Computed values

At the HSEsol level, monoclinic Mg3GaN3 (space group #10) shows a volume per atom of 11.9 A^3/atom. According to rev-vdW-DF2, trigonal Bi2Ge2Te5 has a D_calc of 7.09 g/cc and an energy relative to competing phases of 8 meV atom⁻¹. In experiments on it, the density is 7.244 g/cm³ (trigonal, calculated from lattice parameters). According to r2SCAN meta-GGA, monoclinic lanthanum(III) selenite (space group #9) has a volume per atom of 15.5 A^3/atom. As measured, La2(SeO3)3 (Pnma) has a volume of 15.13 Å³/atom (300 K, diffraction). At the DFT (PBEsol) level, rhombohedral ScZrNb2N4 (space group #166) shows a D_calc of 7.20 g/cc, an energy relative to competing phases of 96 meV atom⁻¹ and a Fermi-level density of states of 0.34 per eV per atom. According to r2SCAN meta-GGA, monoclinic SrNb2V2O11 (space group #9) has a volume per atom of 14.7 A^3/atom. At the r2SCAN meta-GGA level, tetragonal ScTc2 (space group #139) shows a D_calc of 8.32 g/cc, an energy relative to competing phases of 82 meV atom⁻¹, a cohesive energy E_c of 5.76 eV per atom and a Fermi-level density of states of 0.50 per eV per atom. According to r2SCAN meta-GGA, alpha-tungsten silicide has a volume per atom of 13.4 A^3/atom. As measured, it has a volume of 13.48 Å³/atom (diffraction). At the DFT (PBEsol) level, orthorhombic TiVB2 (space group #51) shows a volume per atom of 9.6 A^3/atom. At the r2SCAN meta-GGA level, the monoclinic discandium trisulfide(20-3) surface (space group #12) shows an E_surf of 0.48 J/m2. According to r2SCAN meta-GGA, the rhombohedral Ti3Mo4C7(10-11) surface (space group #166) has an E_surf of 3.04 J/m2. At the r2SCAN+U with independent particles and r2SCAN+U's gap, at long wavelengths level, monoclinic Fe6O7 (space group #14) (gap: own, wavelength: 589, thickness: 30) shows a static refractive index in the independent-particle approximation of 2.48 and an IPA birefringence Δn(0) in the static limit of 0.277. At the r2SCAN meta-GGA level, the (100) surface of MgHfSb2O8 (space group Cmmm) shows an E_surf of 0.84 J/m2.